According to PBEsol, NbMnSi in P-62m (-3% biaxial strain in the (0001) plane) has an atomic volume of 13.2 Å^3/atom. Measurements on unstrained NbMnSi (P-62m) find a volume of 14.07 Å³/atom (diffraction).
According to GLLB-SC, vacancy-ordered double perovskite Rb₂SnBr₆ (-2.25% biaxial strain in the (001) plane, other dimensions held) has an effective mass of electrons of 0.37 m_e.